Computed values

Compound; Symmetry; Method; Remark; Result; experiment
Fe2MnGa; Fm-3m; vdW-DF-cx; in its own antiferromagnetic order; net magnetization 0.00 μ_B/atom; -
NbPt3; P21/m; revTPSS; -; "lattice parameter a 4.872 Å; unit-cell parameter b 5.540 Å; unit-cell edge length c 9.286 Å; unit-cell angle β 100.69 deg"; b = 5.537 Å (on the paper's own axes)